Simulation summary

HSE06 predicts that a neutral Au-on-Al antisite in Mg2ScAu4Al (R-3m) (32-atom cell, from the pure elements) (remark: doubtful: it includes the strain energy of another functional's geometry) has a defect formation energy of 0.44 eV.
MACE-MPA-0 (machine-learned potential) gives a neutral rubidium-on-potassium antisite in RbK2IrH6 (Fm-3m) (30-site supercell, all Δμ = 0 relative to the elemental phases) a defect formation energy of 0.04 eV.
HSE06 predicts that a neutral As vacancy in KAsS3 (P21) (30-atom cell) (remark: doubtful) has a calculated max. energy gap near EF of 0.819 eV.
PBEsol gives SnBi3AsS7 (Cm, No. 8) a mean atomic volume of 23.8 Å^3/atom.
PBEsol gives FrMnBr3 (P63/mmc, No. 194) (remark: not the ground state) a mean atomic volume of 32.3 Å^3/atom.
PET-OMat-S (machine-learned potential) gives Ag3AuSb4Te4 (Cm) a formation energy of -0.04 eV atom⁻¹.
PBEsol predicts that the neutral As vacancy (V(As)) (site 1 of 2) in Al6P3As2Sb (Cm, No. 8) (36-atom cell, from the pure elements) has a defect formation energy of 3.42 eV.
SOGGA11 predicts that a neutral Pd-on-Te antisite defect (Pd(Te)) in Pd2AuTe6 (P-31m, No. 162) (27-atom cell) (remark: doubtful: the cells may differ in a second way, such as a distortion that only some of them made, so their differences needn't come from the stated change) has a density of states within about 0.4 eV of the Fermi energy of 0.481 states/eV per atom.
PBEsol gives an Au-on-Cu substitution (Au(Cu)) in Mg4CuO5 (I4/mmm, No. 139) (1 in 5) (remark: doubtful) a substitution energy E_sub of 2.40 eV.
r²SCAN+rVV10 predicts that a Zr5TiZn6(010) slab (Cmmm, No. 65) (6.9 Å film) has a vacuum work function of 4.10 eV.
SCAN+rVV10 gives the neutral As vacancy (V(As)) (site 2 of 4) in Ga2AlAs2Sb (Pm, No. 6) (24-atom cell) (remark: doubtful: the moment doesn't fit the electron count, so bands are partly filled on this k-mesh) a total spin moment per cell of 0.629 μB and a maximum local spin moment of 0.047 μB.
HISS gives sigma-Ni2P2O7 (remark: not the ground state) a total magnetic moment per atom of 0.36 Bohr magnetons per atom.
In experiments on MgTa2O6 (P42/mnm), the optical gap is 4.28 eV (at an unstated temperature, from the absorption edge in transmission, on a single crystal). r2SCAN predicts that a Si-on-O substitution (Si(O)) (site 1 of 2) in MgTa2O6 (P42/mnm, No. 136) (1 in 24) has a calculated max. energy gap near EF of 2.058 eV and a calculated E_gap (HOMO-LUMO) of 0.898 eV.
PBEsol predicts that a neutral Hf vacancy in VHfNbC3 (P3m1) (24-atom cell, from the pure elements) has a defect formation energy of 6.95 eV.
HISS gives EuI2 (P21/c) a maximum local spin moment of 6.982 μB.
HSE06 gives a NiAg2Cu4(100) slab (I4mm, No. 107) (4.1 Å film) (remark: doubtful: the cells may differ in a second way, such as a distortion that only some of them made, so their differences needn't come from the stated change) a vacuum work function of 4.13 eV.
PBEsol predicts that a BeZn2Te3(11-20) slab (P3m1, No. 156) (4.2 Å film) has a specific surface energy of 0.29 J/m2.
r2SCAN predicts that Ga substituting for Nb in A15 Nb3Pt (Pm-3n) (1 in 24) has a substitution energy E_sub of -0.20 eV.
PET-MAD-S 1.6 (machine-learned potential) predicts that a Cu-on-Ag substitution (Cu(Ag)) (next to 2 Ag, 4 Al and 6 Zn) in Ag3Zn4Al2 (C2/m, No. 12) (1 in 12) has a substitution energy E_sub of -0.09 eV.
HSE12s gives the (11-20) surface of Sc4PtNi3 (R-3m) (4.5 Å film) a vacuum work function of 3.20 eV.
PBEsol predicts that Sr substituting for Y in YAg2Si2 (I4/mmm) (1 in 5) has a substitution energy E_sub of 0.67 eV.
vdW-DF2 gives a Re-on-Ta substitution (Re(Ta)) (site 2 of 2) in anosovite-type Ta3N5 (1 in 18) (remark: doubtful: it includes the strain energy of another functional's geometry) a substitution energy E_sub of 4.42 eV.
HSE06 predicts that the neutral vanadium vacancy (Vac(V)) in V2TaNb2C5 (C2/m, No. 12) (30-atom cell) has a density of states within about 0.4 eV of the Fermi energy of 0.256 states/eV per atom.
LDA predicts that the (11-20) surface of La2Cu2GeSn (P-6m2) (6.6 Å film) (remark: doubtful: it includes the strain energy of another functional's geometry) has a specific surface energy of 1.37 J/m2.